Calculated properties

According to r²SCAN, at 300 K with vibrations, IrNb₃ (Pm-3n, cubic) has a V(300 K) from r2SCAN with phonon contributions of 17.15 Å³/atom. Experiment gives it a volume of 16.89 Å³/atom (diffraction). At the r²SCAN, at 300 K with vibrations level, MnO₄SnZn (P4₁22, tetragonal) shows a V(300 K) from r2SCAN with phonon contributions of 12.16 Å³/atom.